triclinic Bi3LaO6 (P-1, #2), treated as non-magnetic by r²SCAN+rVV10 -> volume 17.8 Å³ per atom
trigonal AuZrMg2 (P-3m1, #164) by r2SCAN -> volume 20.9 Å³ per atom
hexagonal LaLi3As2 (P63mc, #186) by r²SCANh -> volume 20.5 Å³ per atom
rhombohedral NiB12 (R-3m, #166) by r2SCAN -> volume 7.1 Å³ per atom
Co2MnSiO6 (P-1) by r²SCAN+U -> volume 10.1 Å³ per atom
CsBiOF4 (Pmma) by r2SCAN -> volume 20.0 Å³ per atom
hexagonal ZrMgSe3 (P63/mmc, #194) by r²SCAN+rVV10 -> volume 26.8 Å³ per atom
triclinic Ga2MoB (P-1, #2) by r2SCAN -> volume 14.5 Å³ per atom
monoclinic Au2O3 (P21/m, #11), treated as non-magnetic by r2SCAN -> volume 13.9 Å³ per atom; vs measured: Au2O3 (Fdd2): volume = 12.95 Å³/atom (diffraction)
tetragonal Ni2SrC2 (P4/mbm, #127) by r2SCAN -> volume 16.1 Å³ per atom
tetragonal IrCo2Mn (P4/mmm, #123) by r2SCAN -> volume 12.7 Å³ per atom
monoclinic Cu2Ge2MoTe5 (P2/c, #13) by r²SCAN+rVV10 -> volume 26.4 Å³ per atom
monoclinic Fe2Zn8O11 (P2, #3) by r²SCAN+U -> volume 11.7 Å³ per atom
NiAl2O4 (P4122) by PBEsol -> volume 9.2 Å³ per atom
monoclinic AgNOF4 (P21/m, #11) by r2SCAN -> volume 14.0 Å³ per atom
monoclinic Mo2HfO6 (P21/c, #14) by r²SCAN+rVV10 -> volume 11.3 Å³ per atom